Simulation summary

Heusler AlRu2Nb, (110)-oriented surface, 4.3 Å film by PBEsol → density of states within about 0.2 eV of the Fermi level 0.770 states/eV per atom
monoclinic SnTaS4 (P2/m, no. 10) by LDA → density of states within about 0.2 eV of the Fermi level 0.398 states/eV per atom
orthorhombic Al2Ni (Immm, no. 71), (001)-oriented surface, 12.0 Å film by r²SCAN → density of states within about 0.2 eV of the Fermi level 0.459 states/eV per atom
hexagonal WTaN2 (P-6m2, no. 187), (11-20)-oriented surface, 5.8 Å film by PBE → density of states within about 0.2 eV of the Fermi level 0.603 states/eV per atom
cubic manganese monogermanide (P213, no. 198) by PBE → density of states within about 0.2 eV of the Fermi level 0.459 states/eV per atom, spin polarisation near the Fermi level -17.63 %, largest spin moment on one atom 2.146 μB; vs measured: ordered moment = 1.81 μB (B20, for Mn, neutron powder diffraction)
Pd3PtTe4, (10-10) film, about 7 Å thick, with Se for the outermost Te by PBEsol → density of states within about 0.2 eV of the Fermi level 0.661 states/eV per atom
Co2CrSi (Fm-3m) by r²SCAN → density of states within about 0.2 eV of the Fermi level 0.458 states/eV per atom, mean Fermi velocity 2.536 10⁵ m/s, spin polarisation near the Fermi level 99.92 %, largest spin moment on one atom 2.073 μB
tetragonal PdCoFe2 (P4/mmm, no. 123), (110)-oriented surface, 3.9 Å film by PBE → density of states within about 0.2 eV of the Fermi level 0.870 states/eV per atom, spin polarisation near the Fermi level -62.85 %, largest spin moment on one atom 2.954 μB